DFT-HSE06 predicts that tetragonal La2Cu2O2SeS (space group No. 99) (remark: without LO-TO splitting) has a highest zone-center phonon frequency of 465 cm-1.

r2SCAN+rVV10 gives tetragonal Pb2ThSe4 (space group No. 122) (remark: without LO-TO splitting) a highest zone-center phonon frequency of 177 cm-1.

r2SCAN+rVV10 gives monoclinic MgBeBr4 (space group No. 12) (remark: without LO-TO splitting) a highest zone-center phonon frequency of 536 cm-1.

DFT-r2SCAN predicts that rhombohedral NaSnP (space group No. 160) (remark: without LO-TO splitting) has a highest zone-center phonon frequency of 314 cm-1.

DFT-HSE06 gives triclinic CaHg2B6O12 (space group No. 2) (remark: without LO-TO splitting) a highest zone-center phonon frequency of 1564 cm-1.

As measured, SbSeI (Pnma) has a highest zone-centre phonon of 206 cm⁻¹ (film, Raman scattering). r2SCAN+rVV10 gives SbSeI (space group Pnma) (remark: without LO-TO splitting) a highest zone-center phonon frequency of 219 cm-1.

r2SCAN+rVV10 gives monoclinic KBi(IO3)4 (space group No. 9) (remark: without LO-TO splitting) a highest zone-center phonon frequency of 812 cm-1.

DFT-r2SCAN gives NaScF4 (space group Cc) (remark: without LO-TO splitting) a highest zone-center phonon frequency of 546 cm-1.

DFT-HSE06 gives orthorhombic CaB2O4 (space group No. 60) (remark: without LO-TO splitting) a highest zone-center phonon frequency of 1623 cm-1.

DFT-r2SCAN gives cubic Cs3Na3Lu2F12 (space group No. 230) (remark: without LO-TO splitting) a highest zone-center phonon frequency of 474 cm-1.

DFT-r2SCAN predicts that monoclinic Li2BeH4 (space group No. 7) (remark: without LO-TO splitting) has a highest zone-center phonon frequency of 1738 cm-1.

DFT-r2SCAN gives monoclinic TlAuHfTe3 (space group No. 11) (remark: without LO-TO splitting) a highest zone-center phonon frequency of 172 cm-1.